LDA gives CaMgIn (space group P4/nmm) (at 3 GPa) a density of electronic states g(E) within roughly 0.2 eV on either side of the Fermi level of 0.402 states/eV per atom. r²SCAN gives Rb₂SeCl₄Br₂ (space group I4/mmm) a computed energy band gap of 2.2 eV. PET-MAD-S 1.6 (machine-learned potential) gives FrRb₃I₄ (space group Cmmm) a frequency of the lowest Γ-point optical mode (negative values denote imaginary frequencies) of 22.85 cm⁻¹. r²SCAN gives AlZr₂Au₃ (space group P4/mmm) an atomic volume of 18 Å³/atom. rVV10 predicts that ZrTiSnS₆ (space group P3m1) (+1% [112̄0] uniaxial strain) has an atomic volume of 22 Å³/atom. Stillinger-Weber (force field) gives Zn₇Se₄S₂Te (space group Cm) an atomic volume of 23 Å³/atom. PET-OMAD-S+D3(BJ) (machine-learned potential) gives cadmium carbodiimide (space group I4̄2d) (+0.75% isotropic strain within the (100) plane) an atomic volume of 16 Å³/atom. In the lab, unstrained CdCN2 (R-3m) shows a volume of 13.10 Å³/atom (diffraction). GGA-PBEsol gives HfCr5Ga2 (space group P-4m2) an E_f of 0.0 eV/atom.